Simulation summary

With DFT (r2SCAN), we obtain for the (210) face of AuBe5-type ZrNi5 an E_surf of 2.5 J m-2.

Experiment gives Tl2LaBr5 (Pnma) a density of 5.9 g/cm³ (single crystal, 5% Ce-doped). With DFT (r2SCAN), we obtain for Tl2LaBr5 [No. 62] a calculated density of 5.88 g/cc, a ΔE vs. competing phases of -35 meV atom⁻¹ and a cohesive energy of the solid of 3.52 eV/atom.

With DFT (r2SCAN), we obtain for FeInSn [No. 70] an enthalpy of formation of 0.1 eV/atom.

Calculations on BiScO4 [No. 65] with DFT (r2SCAN) yield a volume per atom of 13 A^3/atom.

With DFT (r2SCAN), we obtain for NiAs-type ScTe [P63/mmc] a net magnetization of 0.0 Bohr magnetons per atom.

Calculations on LaHgGa [P63mc] with the RPA on formation and cohesion (on r2SCAN's orbitals) yield a formation energy E_f at the RPA level of -0.632 eV/atom.

Calculations on CuGaSeS [No. 24] with the RPA on formation and cohesion (on r2SCAN's orbitals) yield a formation energy E_f at the RPA level of -0.68 eV/atom and an atomisation energy per atom within the random phase approximation (RPA) of 3.45 eV/atom.

With PBEsol against the same mixture relaxed again, we obtain for SbSe2 [C2/m] (compare: mixture) a formation energy with respect to competing phases (PBEsol) of 3 meV atom⁻¹.

Calculations on Ni7AlAs2 [No. 139] with DFT (r2SCAN) yield a net magnetization of 0.0 Bohr magnetons per atom.

Calculations on Sc3TiO6 [No. 206] with DFT (r2SCAN) yield a calculated density of 3.98 g/cc, a ΔE vs. competing phases of 15 meV atom⁻¹ and a cohesive energy of the solid of 7.05 eV/atom.

With DFT (r2SCAN), we obtain for the (100) face of NbMo5 [No. 65] an E_surf of 3.0 J m-2.

With G0W0 with the Bethe-Salpeter equation (from r2SCAN), we obtain for CaSi7N10 [No. 7] (remark: estimated for the indirect exciton, with the direct one at 5.42 eV) a calculated G0W0+BSE optical gap of 5.28 eV.

Experimentally, Ti3GeC2 (P63/mmc) has a bulk modulus of 197 GPa (powder, diamond-anvil X-ray diffraction). Calculations on 312 MAX phase Ti3GeC2 (NM calculation) with DFT (r2SCAN) yield a compression modulus of 188 GPa.

With DFT (r2SCAN), we obtain for ZrNbB2 [Amm2] a calculated density of 6.86 g/cc, a ΔE vs. competing phases of 46 meV atom⁻¹, a cohesive energy of the solid of 6.89 eV/atom and a density of states at the Fermi energy of 0.35 per eV per atom.

With DFT (r2SCAN), we obtain for YAlTeO6 [No. 163] a shear elastic modulus of 86 GPa and a Young's modulus (Y) of 220 GPa.

Calculations on the (210) face of YFe4Ge2 [No. 136] with DFT (r2SCAN) yield an E_surf of 1.8 J m-2.

When HgGa2S4 (I-4) is measured, the smallest direct gap is 2.85 eV (single crystal, 300 K, approximate, onset of direct transitions, Schottky barrier photosensitivity spectrum). Calculations on defect chalcopyrite HgGa2S4 [No. 82] with hybrid DFT (HSE06) yield a calculated smallest direct gap of 2.66 eV.

Calculations on CrVO3 [No. 148] with r2SCAN+U yield an enthalpy of formation of -2.4 eV/atom.

Calculations on Ti2AuN [P63/mmc] with DFT (r2SCAN) yield a net magnetization of 0.0 Bohr magnetons per atom.

Calculations on KLiS [No. 129] with DFT (r2SCAN) yield a shear elastic modulus of 19 GPa and a Young's modulus (Y) of 47 GPa.

Calculations on CuNi3O6 [No. 2] (double counting: following, bands: pbesol, kelvin: 600) with PBEsol+DMFT at 600 K, paramagnetic yield a DMFT bandgap Eg in the PM phase of 0.0 eV, a maximum single-axis long-lived local moment of the paramagnetic phase from DMFT of 0.96 Bohr magnetons and a largest unscreened (instantaneous) local moment along one axis within DMFT of 1.40 Bohr magnetons.

Calculations on In2Te2Se [Cc] with r2SCAN+rVV10 yield a volume per atom of 34 A^3/atom.

With r2SCAN+U+rVV10, we obtain for LiVSiO4 [No. 63] a volume per atom of 10 A^3/atom.

With DFT (r2SCAN), we obtain for orthorhombic LaScO3 [Pnma] a compression modulus of 167 GPa.

Calculations on the (100) face of FeCrTeO6 [No. 102] with r2SCAN+U yield an E_surf of 1.4 J m-2.

Calculations on Tb5GeSi2 [Cmcm] with DFT (r2SCAN) yield a compression modulus of 74 GPa.

Calculations on LiNi2O4 [Imma] with hybrid DFT (HSE06) yield a calculated band gap of 1.8 eV.

As measured, InO(OH) (Pmn21) has an optical gap of 3.7 eV (at an unstated temperature, by diffuse reflectance, on a powder). With G0W0 from r2SCAN, we obtain for InO(OH) [No. 31] a min. Eg^dir (G0W0, r2SCAN start) of 4.03 eV and a smallest vertical gap minus band gap by single-shot GW on r2SCAN orbitals of 0.00 eV.

With hybrid DFT (HSE06), we obtain for tetragonal Ruddlesden-Popper Sr3Hf2O7 [No. 139] a calculated smallest direct gap of 5.48 eV.

In experiments on Co2FeGe (Fm-3m), the net moment is 1.44 μB/atom. With DFT-PBEsol, we obtain for Heusler Co2FeGe [Fm-3m] a net magnetization of 1.4 Bohr magnetons per atom.

Calculations on Ba2Ir3O8 [C2/m] with PBEsol+DMFT at 600 K, paramagnetic yield a DMFT mass enhancement of 1.56, a Sommerfeld coefficient γ per formula unit from DMFT of 62.0 mJ/(mol K²), an equal-time local moment from DMFT of 1.378 Bohr magnetons, a long-lived local magnetic moment (DMFT) of 0.45 Bohr magnetons and a DMFT bandgap Eg in the PM phase of 0.0 eV.

Calculations on Na3BiO4 [No. 13] with DFT (r2SCAN) yield a net magnetization of 0.0 Bohr magnetons per atom.